DFT results

* trigonal ZrSiC$_2$(11-20) (P3m1, no. 156), 8.2 Å film: HSE06@PBE (remark: doubtful: the cells may differ in a second way, such as a distortion that only some of them made, so their differences needn't come from the stated change) calculated smallest direct gap 1.180 eV
* rhombohedral Li$_2$TaNbO$_6$(11-20) (R-3, no. 148), 7.8 Å film: HSE06@PBE calculated smallest direct gap 4.614 eV
* cubic SnOS(0 0 1) (P2$_1$3, no. 198), 8.6 Å film: HSEsol calculated smallest direct gap 1.582 eV
* hexagonal-diamond germanium(10-10), 6.9 Å film, hydrogen-capped: rSCAN calculated smallest direct gap 1.230 eV
* clausthalite (lead selenide), (0 0 1) surface, 9.2 Å film: DFT-LDA calculated smallest direct gap 0.661 eV [experimental value: bulk PbSe (rocksalt, Fm-3m): smallest direct gap 0.29 eV (300 K, direct)]
* trigonal Mg$_2$Zn$_2$S$_3$Se(11-20) (P3m1, no. 156), 3.9 Å film: PBE0@PBE calculated smallest direct gap 4.795 eV
* antifluorite K2O (Fm-3m), (110) surface, 9.0 Å film: PBE+D3(BJ) calculated smallest direct gap 1.153 eV
* rh-indium oxide: PBE0@PBE calculated smallest direct gap 3.169 eV [experimental value: In2O3 (cubic, Ia-3): band gap 2.8 eV]
* In4AlP4As (R3m), (11-20) surface, 4.1 Å film: DFT (PBE) calculated smallest direct gap 2.057 eV
* trigonal hafnium oxide (P-3m1, no. 164), 2D form, 1 layer: DFT (PBEsol) calculated smallest direct gap 5.034 eV [experimental value: bulk HfO2 (monoclinic, P21/c): smallest direct gap 5.61 eV (powder, 300 K, diffuse reflectance)]
* rhombohedral Pb$_2$SSe(11-20) (R-3m, no. 166), 10.6 Å film: HSE06 hybrid DFT calculated smallest direct gap 0.473 eV [experimental value: bulk PbS0.5Se0.5 (alloy, Fm-3m): band gap 0.33 eV (300 K)]
* rock-salt sodium hydride(1 1 0), 8.5 Å film: revPBE+D3 calculated smallest direct gap 3.432 eV
* rhombohedral AuInSeTe(11-20) (R3m, no. 160), 4.5 Å film: DFT (PBE) calculated smallest direct gap 1.854 eV
* chalcopyrite cadmium germanium arsenide(1 1 0) (I-42d, no. 122), 16.8 Å film: HSEsol calculated smallest direct gap 1.121 eV [experimental value: bulk CdGeAs2 (I-42d): band gap 0.53 eV (0 K)]
* InAlO3 (P63/mmc), (10-10) surface, 5.6 Å film: r²SCAN+rVV10 calculated smallest direct gap 2.126 eV
* orthorhombic barium zinc fluoride(1 1 0) (Cmc2$_1$, no. 36), 8.0 Å film: PBE0@PBE calculated smallest direct gap 7.738 eV
* monoclinic bismuth disulfide(0 0 1) (C2/m, no. 12), 13.2 Å film: r2SCAN meta-GGA calculated smallest direct gap 1.748 eV
* trigonal MgCdS$_2$(11-20) (P3m1, no. 156), 12.2 Å film: r2SCAN meta-GGA calculated smallest direct gap 2.806 eV
* W2Mo2S7Se (Pm), sheet, 2 layers: PBE0@PBE calculated smallest direct gap 2.665 eV
* PbPTe3 (R-3): DFT-LDA calculated smallest direct gap 0.965 eV
* orthorhombic Mo$_2$SSe$_3$ (Pmn2$_1$, no. 31), 2D form, 1 layer: HSE06@PBE calculated smallest direct gap 2.125 eV
* monoclinic Na$_2$PS$_3$(1 1 0) (C2/m, no. 12), 16.7 Å film: HSE06@PBE calculated smallest direct gap 4.241 eV
* O1-NiO2 (P-3m1), sheet, 1 layer: HSE06 hybrid DFT calculated smallest direct gap 3.188 eV
* wurtzite AgBr (P63mc): PBE0+D3(BJ) calculated smallest direct gap 3.068 eV [experimental value: AgBr (phase not stated): smallest direct gap 4.44 eV (4.2 K, exciton peak plus binding energy, optical absorption)]